DFT results

With WC, we obtain for the (100) facet of KHS (potassium hydrosulfide) in Cmcm, orthorhombic (9.3 Å film) a calculated band gap of 3.21 eV.
With DFT-HSE06, we obtain for Ta2Mo (110) in I4/mmm, tetragonal (4.5 Å film) a calculated band gap of 0.00 eV.
Calculations on a (001) surface slab of LaBiO4 (about 10 Å thick (on the ordered crystal's own axes)) with HISS yield a calculated band gap of 2.49 eV.
Calculations on the (001) surface of Y2NiF8 in C2/m (8.6 Å film) with PBEsol+U yield a calculated band gap of 4.34 eV.
With HSE12s, we obtain for a two-dimensional structure of SiSbTe3 in R-3, rhombohedral (4 layers) a calculated band gap of 1.00 eV. Measurements on bulk SiSbTe3 (R-3) find a band gap of 0.6 eV (powder, optical absorption edge).
With r²SCAN+rVV10, we obtain for In3AlAs4 in P3m1, trigonal a calculated band gap of 0.59 eV.
With DFT-HSE06, we obtain for Ti3Ru4Zn in R-3m, rhombohedral a calculated band gap of 0.00 eV.
With HSE12s, we obtain for BaVAs2O8 (100) in C2/m, monoclinic (8.2 Å film) a calculated band gap of 2.17 eV.
Calculations on Ca2SiS4 in Fddd with PBEsol+D3(BJ)-ATM yield a calculated band gap of 2.44 eV.
Calculations on ZrCu2Si2 in I4/mmm, tetragonal with MVS yield a calculated band gap of 0.00 eV.
Calculations on ZrNi2Si in P63/mmc with DFT (LDA) yield a calculated band gap of 0.00 eV.
Calculations on a (110) film of LaYRuCu (about 7 Å thick) with DFT-HSE06 yield a calculated band gap of 0.00 eV.